At the DFT (PBE) level, a (110)-oriented L10 PtFe surface (5.7-Å-thick slab) (remark: doubtful: it includes the strain energy of another functional's geometry) shows a surface energy of 2.1 J/m². According to DFT (PBEsol), neutral Al_Si (site 1 of 2) in kyanite (Al2SiO5) (space group P-1, triclinic) (32-site supercell) has a total magnetization of the cell of 0.986 μ_B and a maximum spin magnetic moment on a single atom of 0.181 μ_B. At the HSE06@PBE level, rocksalt ZnO shows a calculated direct band gap of 3.802 eV. Experimentally, ZnO (P63mc) has a band gap of 3.37 eV (powder, 10 K, photoluminescence). According to TPSS, neutral V_Cu in sulvanite-type Cu3TaSe4 (32-site supercell) has a calculated largest spacing between adjacent energy levels near the Fermi level of 1.654 eV and a calculated HOMO-LUMO energy gap ΔE_HL of 0.000 eV. As measured, undoped Cu3TaSe4 (P-43m) has a band gap of 2.36 eV (powder, optical measurement). At the HSE06@PBE level, a (11-20)-oriented HCdOCl surface (space group P63mc, hexagonal) (3.7-Å-thick slab) shows an ionization potential of 8.8 eV. At the HSE06 hybrid DFT level, ZrTiO4 (space group P2/c) shows a calculated largest spacing between adjacent energy levels near the Fermi level of 4.439 eV and a calculated HOMO-LUMO energy gap ΔE_HL of 4.439 eV. In the lab, ZrTiO4 (alloy, Pbcn) shows a band gap of 3.65 eV (diffuse reflectance at room temperature). According to DFT (PBEsol), Hf5TiC6 (space group C2/m, monoclinic) has a calculated electronic band gap of 0.0 eV. According to DFT (PBE), the (11-20) surface of Sr2N (space group R-3m) (9.5 Å film) (remark: doubtful: it includes the strain energy of another functional's geometry) has a surface energy of 0.6 J/m². According to DFT-LDA, neutral V_Sb (site 2 of 7) in Zr4GeSb7 (space group Pm, monoclinic) (24-site supercell) has a density of states within about 0.4 eV of the Fermi energy of 0.390 states/eV per atom. At the RPBE+D3 level, a thin film exposing the (100) face of Ga2O3 (ca. 12 Å thick, outermost gallium exchanged for aluminum) shows an electron affinity (EA) of 4.2 eV. According to B3LYP, Li substituting for Cd (site 5 of 5) in Cd5Zn2SSe6 (space group R3m) (20% Li) (remark: doubtful: the moment doesn't fit the electron count, so bands are partly filled on this k-mesh) has a calculated largest spacing between adjacent energy levels near the Fermi level of 0.873 eV, a calculated HOMO-LUMO energy gap ΔE_HL of 0.000 eV, a total magnetization of the cell of 0.625 μ_B and a maximum spin magnetic moment on a single atom of 0.335 μ_B. According to DFT (PBE), MgZn5O6 (space group P31m, trigonal) has a calculated electronic band gap of 1.1 eV. At the DFT (PBEsol) level, Ga_Sn (site 1 of 3) in ordered Sn0.3125Ge0.6875 (space group Pmm2, orthorhombic) (1/10 substitution) shows a density of states within about 0.4 eV of the Fermi energy of 0.122 states/eV per atom. According to MACE-MPA-0+D3(BJ) (machine-learned potential), the (110) surface of TiSnS4 (space group Imma) (10.2 Å film) has a surface energy of 0.6 J/m². According to DFT (PBE), BaSrZr2O6 (space group I-42m) has a cell volume per atom of 15 Å³ per atom. According to DFT (PBE), ordered Mg3Sb0.5As1.5 (space group Cm, monoclinic) has a cell volume per atom of 23 Å³ per atom.